DFT results

With r²SCAN, we obtain for MgHfN2 [I41/amd] an electron density-of-states effective mass of 0.375 m_0, an effective electron mass m_n* in the direction of lowest mass of 0.201 m_0, an electron effective mass in the heaviest direction of 1.376 m_0, an energy separation to the next conduction band at the CBM of 2.43 eV, a hole density-of-states effective mass of 1.34 m_0 and an effective hole mass m_h* along the direction of smallest mass of 0.588 m_0. With r2SCAN+D4, we obtain for silver mercuric iodide (Ag2HgI4) [I-4, no. 82] an electron density-of-states effective mass of 0.28 m_0, a smallest splitting between the lowest and next conduction bands near the conduction band minimum of 2.15 eV, an effective electron mass m_n* in the direction of lowest mass of 0.29 m_0, an electron effective mass in the heaviest direction of 0.31 m_0, an energy separation to the next conduction band at the CBM of 2.27 eV and a hole density-of-states effective mass of 1.91 m_0. With r2SCAN+rVV10, we obtain for I2 Pb3 S3 Sn1 [P3m1, no. 156] an electron density-of-states effective mass of 0.35 m_0, an effective electron mass m_n* in the direction of lowest mass of 0.33 m_0, an electron effective mass in the heaviest direction of 0.60 m_0, an energy separation to the next conduction band at the CBM of 1.25 eV, a hole density-of-states effective mass of 0.25 m_0 and an effective hole mass m_h* along the direction of smallest mass of 0.21 m_0. With r2SCAN+D4, we obtain for scandium oxyiodide (ScOI) [Pmmn, no. 59] an electron density-of-states effective mass of 2.74 m_0, a smallest splitting between the lowest and next conduction bands near the conduction band minimum of 0.66 eV, an effective electron mass m_n* in the direction of lowest mass of 0.74 m_0, an energy separation to the next conduction band at the CBM of 0.73 eV, a hole density-of-states effective mass of 3.75 m_0 and a minimum splitting between the top two valence bands near the VBM of 0.00 eV. With r2SCAN+rVV10, we obtain for indium oxide bromide (InOBr) [Pmmn, no. 59] an electron density-of-states effective mass of 0.28 m_0, an effective electron mass m_n* in the direction of lowest mass of 0.25 m_0, an electron effective mass in the heaviest direction of 0.32 m_0, an energy separation to the next conduction band at the CBM of 2.63 eV, a hole density-of-states effective mass of 5.11 m_0 and an effective hole mass m_h* along the direction of smallest mass of 0.58 m_0. Calculations on Ca1 Cl4 In1 [C2/m, no. 12] with r2SCAN+rVV10 yield an electron density-of-states effective mass of 0.69 m_0, an effective electron mass m_n* in the direction of lowest mass of 0.50 m_0, an electron effective mass in the heaviest direction of 0.86 m_0, an energy separation to the next conduction band at the CBM of 2.22 eV, a hole density-of-states effective mass of 4.65 m_0 and an effective hole mass m_h* along the direction of smallest mass of 1.34 m_0. Calculations on Rh1 Sc1 Te1 [F-43m, no. 216] with r2SCAN+rVV10 yield an electron density-of-states effective mass of 2.35 m_0, an effective electron mass m_n* in the direction of lowest mass of 0.45 m_0, an electron effective mass in the heaviest direction of 0.45 m_0, an energy separation to the next conduction band at the CBM of 1.13 eV, a hole density-of-states effective mass of 0.98 m_0 and an effective hole mass m_h* along the direction of smallest mass of 0.31 m_0. With r²SCAN, we obtain for TlSn4SbO12 [P21212] an electron density-of-states effective mass of 0.19 m_0, an effective electron mass m_n* in the direction of lowest mass of 0.19 m_0, an electron effective mass in the heaviest direction of 0.20 m_0, an energy separation to the next conduction band at the CBM of 1.76 eV, a hole density-of-states effective mass of 10.91 m_0 and an effective hole mass m_h* along the direction of smallest mass of 3.55 m_0. Calculations on orthorhombic silicon(IV) sulfide with r2SCAN+rVV10 yield an electron density-of-states effective mass of 1.47 m_0, an effective electron mass m_n* in the direction of lowest mass of 0.72 m_0, an electron effective mass in the heaviest direction of 1.33 m_0, an energy separation to the next conduction band at the CBM of 1.21 eV, a hole density-of-states effective mass of 3.13 m_0 and an effective hole mass m_h* along the direction of smallest mass of 1.19 m_0. Calculations on Ag2 Li1 P2 Y1 [P-3m1, no. 164] with r2SCAN+rVV10 yield an electron density-of-states effective mass of 0.775 m_0, an effective electron mass m_n* in the direction of lowest mass of 0.14 m_0, an electron effective mass in the heaviest direction of 0.358 m_0, an energy separation to the next conduction band at the CBM of 1.92 eV, a hole density-of-states effective mass of 0.422 m_0 and an effective hole mass m_h* along the direction of smallest mass of 0.138 m_0. Calculations on S2 Sr1 Tl2 [R-3m, no. 166] with r²SCAN yield an electron density-of-states effective mass of 2.79 m_0, an effective electron mass m_n* in the direction of lowest mass of 1.00 m_0, an electron effective mass in the heaviest direction of 1.02 m_0, an energy separation to the next conduction band at the CBM of 0.32 eV, a hole density-of-states effective mass of 0.42 m_0 and an effective hole mass m_h* along the direction of smallest mass of 0.25 m_0. Calculations on PtGeTe [Pca21] with r2SCAN+D4 yield an electron density-of-states effective mass of 0.78 m_0, a smallest splitting between the lowest and next conduction bands near the conduction band minimum of 0.18 eV, an effective electron mass m_n* in the direction of lowest mass of 0.38 m_0, an electron effective mass in the heaviest direction of 0.78 m_0, an energy separation to the next conduction band at the CBM of 0.44 eV and a hole density-of-states effective mass of 0.70 m_0. With r²SCAN, we obtain for Cr1 Se3 Tb1 [Pnma, no. 62] an electron density-of-states effective mass of 1.62 m_0, an effective electron mass m_n* in the direction of lowest mass of 0.72 m_0, an electron effective mass in the heaviest direction of 2.62 m_0, an energy separation to the next conduction band at the CBM of 0.53 eV, a hole density-of-states effective mass of 0.69 m_0 and an effective hole mass m_h* along the direction of smallest mass of 0.36 m_0. With r²SCAN, we obtain for Ca1 O6 Sr1 Te2 [P21/m, no. 11] an electron density-of-states effective mass of 1.43 m_0, an effective electron mass m_n* in the direction of lowest mass of 0.83 m_0, an electron effective mass in the heaviest direction of 3.16 m_0, an energy separation to the next conduction band at the CBM of 0.65 eV, a hole density-of-states effective mass of 1.96 m_0 and an effective hole mass m_h* along the direction of smallest mass of 0.98 m_0. When GaSe (P-6m2) is measured, the hole mass is 1.1 m_e (epsilon (AB stacking), in the basal plane, 85 K, ARPES). When GaSe (hexagonal, P63/mmc) is measured, the electron mass is 0.5 m_e (in the basal plane). With r2SCAN+rVV10, we obtain for gallium monoselenide (GaSe) [P-6m2, no. 187] an electron density-of-states effective mass of 0.33 m_0, an effective electron mass m_n* in the direction of lowest mass of 0.25 m_0, an electron effective mass in the heaviest direction of 0.33 m_0, an energy separation to the next conduction band at the CBM of 0.85 eV, a hole density-of-states effective mass of 0.72 m_0 and an effective hole mass m_h* along the direction of smallest mass of 0.15 m_0. With r²SCAN, we obtain for vacancy-ordered double perovskite Tl2ZrCl6 [Fm-3m] an electron density-of-states effective mass of 4.875 m_0, an effective electron mass m_n* in the direction of lowest mass of 2.318 m_0, an electron effective mass in the heaviest direction of 2.318 m_0, an energy separation to the next conduction band at the CBM of 0.00 eV, a hole density-of-states effective mass of 8.868 m_0 and an effective hole mass m_h* along the direction of smallest mass of 1.90 m_0.